DFT results

With HSE06 hybrid DFT, we obtain for Cs2AuIrCl6 in Fm-3m, cubic a volume per atom of 26.9 A^3/atom.
Measurements on unstrained CaGeO3 (P-1) find a volume of 14.31 Å³/atom (diffraction). With r2SCAN meta-GGA, we obtain for wollastonite-type CaGeO3 (+0.8% biaxial strain parallel to (001)) a volume per atom of 14.7 A^3/atom.
With r²SCAN-L, we obtain for In2Te in P6_3/mmc, hexagonal a volume per atom of 32.7 A^3/atom.
With PET-OMat-S (machine-learned potential), we obtain for Ag3Pd3InSb in Imm2, orthorhombic (-2.4% biaxial strain parallel to (010)) a volume per atom of 17.6 A^3/atom.